According to RPBE, GaAl₂P₃ [P3m1, trigonal] (lattice fixed to that of InAl₂P₃) has a calculated bandgap energy of 1.8 eV.
According to HSE06@PBE, TlAu₃S₂ [C2/m, monoclinic] has a calculated bandgap energy of 1.5 eV.
According to HSE06, LuB3O6 [C2] has a calculated bandgap energy of 6.7 eV.
According to revTPSS, Rb₄ZnPAs [R3m, rhombohedral] has a calculated bandgap energy of 0.9 eV.
At the PBEsol+SOC level, Na₂MgSn [P6₃/mmc, hexagonal] (biaxially strained by +3% in the (0001) plane, cell otherwise fixed) shows a calculated bandgap energy of 0.0 eV.
According to PBEsol, PtRu3 [R-3m] (on the lattice of PtNi3) has a calculated bandgap energy of 0.0 eV.
At the LDA level, tetragonal PTO shows a calculated bandgap energy of 1.9 eV.
At the LDA level, Ge2InSbTe5 [R3m] (on the lattice of Ge2BiSbTe5) shows a calculated bandgap energy of 0.0 eV.
According to LDA, SbB₂As₃ [P3̄m1, trigonal] has a calculated bandgap energy of 0.0 eV.
According to LDA, ordered Sn₀.₅Si₀.₅O₂ [C222₁, orthorhombic] (+0.8% [100] uniaxial strain) has a calculated bandgap energy of 2.8 eV.
At the PBE level, Cd₃S₂Se [P31m, trigonal] shows a calculated bandgap energy of 0.9 eV.
In experiments on CdTe (zincblende, F-43m), the band gap is 1.56 eV (300 K). At the r²SCAN0 level, cinnabar-type cadmium telluride [P3₁21, trigonal] (remark: doubtful: the step to a band edge, which was taken from another method's bands, may not hold here) shows a calculated bandgap energy of 1.7 eV.
According to revTPSS, AgGaOSe [R3m] has a calculated bandgap energy of 0.0 eV.
According to HSE06@PBE, Na6AsPS4Se4 [P1] (+0.5% biaxial strain in the (001) plane) has a calculated bandgap energy of 2.0 eV.
At the PBEsol level, CuH [P63mc] shows a calculated bandgap energy of 0.6 eV.
At the AM05 level, Fe₇Pt₈Mn [Cmmm, orthorhombic] shows a calculated bandgap energy of 0.0 eV.
At the rVV10 level, Hf₅C₂N₃ [R3̄m, rhombohedral] shows a calculated bandgap energy of 0.0 eV.
When BAs (F-43m) is measured, the band gap is 1.82 eV (cubic (zinc blende), single crystal, 300 K, UV-visible absorption). At the GW (G0W0@PBE) level, cubic boron arsenide [F4̄3m, cubic] shows a calculated bandgap energy of 1.8 eV.
Experiment gives InAs (wurtzite, P63mc) a band gap of 0.44 eV (nanostructure, 300 K, polarized photocurrent spectroscopy). According to HSE06, wurtzite indium arsenide has a calculated bandgap energy of 0.2 eV.
According to PBE, Pb₂SnTiO₆ [P4mm, tetragonal] has a calculated bandgap energy of 1.7 eV.
At the MS2 level, YInAlN₃ [C2/m, monoclinic] shows a calculated bandgap energy of 1.7 eV.
According to PBEsol, Mn3Pd [P-6m2] (remark: doubtful) has a calculated bandgap energy of 0.0 eV.
At the r2SCAN level, InHgAsS3 [Cc] (+1.5% biaxial strain in the (001) plane) shows a calculated bandgap energy of 1.1 eV.
In experiments on ZnTe (cubic, F-43m) at ambient pressure, the band gap is 2.26 eV (300 K). According to HSE06@PBE, ZnTe [P63mc] (at 2 GPa) has a calculated bandgap energy of 2.4 eV.
At the revPBE+D3(BJ) level, rocksalt lanthanum arsenide (+1% [111] uniaxial strain) shows a calculated bandgap energy of 0.0 eV.
According to optB88-vdW, Ti₄SSeTe₆ [P3m1, trigonal] has a calculated bandgap energy of 0.0 eV.
According to HSE06@PBE, aluminium chloride [C2/m, monoclinic] ((001) plane strained biaxially by +2.4%) has a calculated bandgap energy of 6.5 eV.
At the LDA level, AuInO2 [P63/mmc] (+2.4% uniaxial strain along [11-20]) shows a calculated bandgap energy of 0.0 eV.
According to LDA, ThBi₂ [P4/nmm, tetragonal] has a calculated bandgap energy of 0.0 eV.
At the PBE+U level, gamma-HMnO₂ [P2₁/c, monoclinic] (at a pressure of 4 GPa) shows a calculated bandgap energy of 1.5 eV.
At the PBE level, D022 VPt₃ (remark: not the ground state) shows a calculated bandgap energy of 0.0 eV.
According to PBE, Ga₂Al₃P₂As₃ [Imm2, orthorhombic] ((100) plane strained biaxially by -2%) has a calculated bandgap energy of 1.2 eV.